| compound | symmetry | case | measured | theory | remark | volume [Å3/atom] |
|---|---|---|---|---|---|---|
| monoclinic CrHfO5 | Pm | - | - | GGA-PBE | doubtful | 12.6 |
| orthorhombic Ge4NbTi3 | Pmmm | - | - | PET-OMAD-S (machine-learned potential) | - | 15.8 |
| orthorhombic ordered Sn0.5Si0.5O2 | Cmmm | - | - | WC | - | 10.1 |
| trigonal CuIn2 | P-3m1 | - | - | PBE+D3(BJ) | - | 20.5 |
| trigonal ordered Al0.25Ga0.75N | P3m1 | -1.5% strain applied along the [11-20] axis | - | AM05 | - | 11.2 |
| hexagonal ReS8W3 | P-6m2 | at a pressure of 4.5 GPa | - | rVV10 | - | 17.3 |
| 15R-SZn | R3m | - | volume 19.85 Å³/atom (15-layer polytype, diffraction) | GGA-PBE | - | 20.2 |
| monoclinic BiCo2Na3O6 | C2/m | - | - | PBE+U | - | 12.0 |